{"formula": "Si4C3Ge", "sg": "P3m1, no. 156", "xc": "DFT-LDA", "remark": "doubtful: it includes the strain energy of another functional's geometry", "formation energy [eV per atom]": 0.08}
{"formula": "PbGe9", "sg": "R3m", "xc": "DFT (PBE)", "remark": "doubtful: it includes the strain energy of another functional's geometry", "formation energy [eV per atom]": 0.11}
{"formula": "Ge3S4Se2", "sg": "P-3m1", "xc": "optB88-vdW", "formation energy [eV per atom]": -0.25}
{"formula": "InAl3As3Sb", "sg": "Ima2, no. 46", "xc": "LAK", "formation energy [eV per atom]": -0.43}
{"formula": "BaSrTi2O6", "sg": "P4/mmm, no. 123", "xc": "DFT-LDA", "remark": "doubtful: it includes the strain energy of another functional's geometry", "formation energy [eV per atom]": -3.48}
{"formula": "TaHfC2", "sg": "P4/mmm, no. 123", "xc": "DFT (PBE)", "formation energy [eV per atom]": -0.84}
{"formula": "Ge2SiN4", "sg": "Cc, no. 9", "xc": "DFT (PBEsol)", "remark": "doubtful", "formation energy [eV per atom]": -0.49}
{"formula": "WCrAlC", "sg": "P63mc", "xc": "DFT (PBE)", "remark": "doubtful: it includes the strain energy of another functional's geometry", "formation energy [eV per atom]": -0.11}
{"formula": "Sc4C3", "sg": "R-3m, no. 166", "xc": "PET-MAD-S 1.6 (machine-learned potential)", "formation energy [eV per atom]": -0.53}
{"formula": "ZnSiN2", "sg": "R3m, no. 160", "xc": "PBEsol+D3", "formation energy [eV per atom]": -0.88}
{"formula": "CsRbLi4Cl6", "sg": "C2/m, no. 12", "xc": "DFT (PBE)", "formation energy [eV per atom]": -1.90}
{"formula": "BeSiN2", "sg": "P-6m2, no. 187", "xc": "rev-vdW-DF2", "formation energy [eV per atom]": -0.29}
{"formula": "Hf2ZrO6", "sg": "P-3m1", "xc": "PW91", "remark": "doubtful: it includes the strain energy of another functional's geometry", "formation energy [eV per atom]": -3.55}
{"formula": "TaTi2VSi4", "sg": "Pmm2", "xc": "LAK", "remark": "doubtful: it includes the strain energy of another functional's geometry", "formation energy [eV per atom]": -0.30}
{"formula": "Si3CGe2", "sg": "I-4m2, no. 119", "xc": "PET-OMAD-S (machine-learned potential)", "formation energy [eV per atom]": 0.24}
{"formula": "GaInBN3", "sg": "Amm2, no. 38", "xc": "DFT (PBEsol)", "remark": "doubtful: it includes the strain energy of another functional's geometry", "formation energy [eV per atom]": 0.02}
{"formula": "TaReS2Te2", "sg": "P-6m2, no. 187", "xc": "PBE+D3(BJ)", "formation energy [eV per atom]": -0.27}
{"formula": "Ca2ZrSnO6", "sg": "I4/m, no. 87", "xc": "r2SCAN meta-GGA", "formation energy [eV per atom]": -2.99}
{"formula": "TaMoN", "sg": "P4/nmm, no. 129", "xc": "MACE-MPA-0 (machine-learned potential)", "formation energy [eV per atom]": -0.82}
{"formula": "NbNi3", "sg": "Pmmn", "experimental value": "formation enthalpy -130 kJ/mol, or -0.33 eV per atom (give or take 0.049, by calorimetry)", "xc": "MACE-MPA-0 (machine-learned potential)", "formation energy [eV per atom]": -0.30}
{"formula": "SnGe", "sg": "I-4m2", "xc": "DFT (PBE)", "formation energy [eV per atom]": 0.17}
{"formula": "Cu3AsSe2S2", "sg": "Cmm2, no. 35", "xc": "r2SCAN meta-GGA", "formation energy [eV per atom]": -0.05}
{"formula": "HfSnO4", "sg": "P-4m2", "xc": "WC", "formation energy [eV per atom]": -2.56}
{"formula": "SbNbO4", "sg": "P4/mmm, no. 123", "xc": "DFT (PBE)", "remark": "doubtful: it includes the strain energy of another functional's geometry", "formation energy [eV per atom]": -1.78}
{"formula": "PbGeSb2TeSe4", "sg": "Cm, no. 8", "xc": "r2SCAN meta-GGA", "formation energy [eV per atom]": -0.26}
{"formula": "HgCdTe2", "sg": "P63mc, no. 186", "xc": "DFT (PBE)", "formation energy [eV per atom]": -0.30}
{"formula": "Ga2S2Te", "sg": "I41md, no. 109", "xc": "DFT-LDA", "remark": "doubtful: it includes the strain energy of another functional's geometry", "formation energy [eV per atom]": -0.61}
{"formula": "MgLu2O4", "sg": "I4/mmm", "xc": "revPBE+D3(BJ)", "remark": "doubtful: it includes the strain energy of another functional's geometry", "formation energy [eV per atom]": -2.99}
{"formula": "Ga5P3AsSb", "sg": "Cm, no. 8", "xc": "PET-OMAD-S (machine-learned potential)", "formation energy [eV per atom]": -0.29}
{"formula": "CaFeBO4", "sg": "Ccc2", "xc": "PBE+U", "formation energy [eV per atom]": -2.67}
{"formula": "FeS", "sg": "F-43m, no. 216", "experimental value": "FeS (pyrrhotite-α): formation enthalpy -100 kJ/mol (298 K)", "xc": "r2SCAN meta-GGA", "remark": "doubtful: it includes the strain energy of another functional's geometry", "formation energy [eV per atom]": -0.20}
{"formula": "EuTm2O4", "sg": "Pnma", "xc": "PBE+U", "formation energy [eV per atom]": -3.80}